{"compound": "Na2Te", "space_group": "P63/mmc", "system": "at 0.5 GPa", "method": "LDA", "volume per atom [Å³ per atom]": 25.3, "experiment": "Na2Te (Fm-3m) at ambient pressure: volume = 32.42 Å³/atom (diffraction)"}